zinc-blende beryllium telluride, at 4 gigapascals | GFN1-xTB (tight binding) | volume per atom 20.6 Å^3/atom
Ta2VB6 (space group R-3m) | GGA-PBEsol | volume per atom 8.7 Å^3/atom
wurtzite zinc oxide (space group P63mc) | rSCAN | volume per atom 11.8 Å^3/atom; vs measured: volume = 11.80 Å³/atom (diffraction)
hexagonal LiO (space group P63/mmc) | PET-OMat-S (machine-learned potential) | volume per atom 8.3 Å^3/atom; vs measured: volume = 8.47 Å³/atom (diffraction)
Ru3Rh (space group P-6m2) | GGA-PBE | volume per atom 13.9 Å^3/atom
Pt7Sb (space group Fm-3m) | GFN1-xTB (tight binding) | volume per atom 15.8 Å^3/atom
alpha-quartz silica, +2% (0001) biaxial strain | PET-OMat-S (machine-learned potential) | volume per atom 13.7 Å^3/atom; vs measured: unstrained SiO2 (P3121): volume = 12.58 Å³/atom (diffraction)
K4Li4TeS3 (space group I4mm) | PET-OMAD-S (machine-learned potential) | volume per atom 23.1 Å^3/atom
strontium (space group Fm-3m) | GGA-PBEsol | volume per atom 51.8 Å^3/atom; vs measured: volume = 56.32 Å³/atom (diffraction)
Cd2BeSe3 (space group I-4m2) | PET-OMAD-S (machine-learned potential) | volume per atom 24.0 Å^3/atom
YGaN2 (space group P-4m2), at 2.5 GPa | optB88-vdW | volume per atom 14.8 Å^3/atom
rock-salt PbSe (space group Fm-3m), -1% uniaxial strain along [001] | GGA-PBEsol | volume per atom 28.2 Å^3/atom; vs measured: unstrained PbSe (Fm-3m): volume = 28.71 Å³/atom (diffraction)
MgZnO2 (space group R3m) | PBE+D3 | volume per atom 12.3 Å^3/atom
B2NP (space group P-4m2) | PET-MAD-S 1.6 (machine-learned potential) | volume per atom 8.8 Å^3/atom
NaCl-type strontium selenide, +1.5% (001) biaxial strain | GGA-PBEsol | volume per atom 30.6 Å^3/atom; vs measured: unstrained SrSe (Fm-3m): volume = 30.23 Å³/atom (diffraction)
wurtzite copper(I) chloride (space group P63mc) | PET-OMAD-S (machine-learned potential) | volume per atom 18.5 Å^3/atom; vs measured: volume = 21.25 Å³/atom (diffraction)